Computed values

- hexagonal SiSn (space group P-6m2, No. 187), (0001) biaxial strain, ε = +2%: WC atomic volume 27.7 Å³/atom
- monoclinic BiO2 (space group C2/c, No. 15), uniaxial [001] strain of +1%: HISS atomic volume 14.1 Å³/atom [experiment: unstrained BiO2 (C2/c): volume 13.98 Å³/atom (diffraction)]
- rhombohedral HgCd3Se4 (space group R3m, No. 160): Stillinger-Weber (force field) atomic volume 27.8 Å³/atom
- Ba2SeH2 (space group I4/mmm), +0.5% biaxial strain in the (100) plane: HISS atomic volume 24.3 Å³/atom
- beta-TeO3, (10-10) biaxial strain, ε = +1.6%: PET-MAD-S 1.6 (machine-learned potential) atomic volume 11.8 Å³/atom [experiment: unstrained TeO3 (R-3c): volume 11.27 Å³/atom (diffraction)]
- hexagonal Al3MnTiHf2 (space group P6mm, No. 183), uniaxial [11-20] strain of -2%: MACE-MPA-0 (machine-learned potential) atomic volume 17.0 Å³/atom
- trigonal Al3In3NP5 (space group P3m1, No. 156), P = 3 GPa: DFT (PBEsol) atomic volume 20.4 Å³/atom
- Sc3Ga (space group Pm-3m): DFT-LDA atomic volume 19.3 Å³/atom